Calculated properties

Compound	Symmetry	experiment	Theory	Result
Hf-Rh compound HfRh	Pm-3m, No. 221	HfRh (phase not stated): Debye temperature 270 K (calorimetric, annealed 3 h at 1600 C)	revPBE	compressional wave velocity vp 3.94 km/s; transverse sound velocity 1.39 km/s; θ_Debye 173 K
ThSi2-type BaGe2	I41/amd	a = 4.769, c = 14.737 Å	DFT-LDA	a-axis length 4.668 Å; unit-cell parameter c 14.444 Å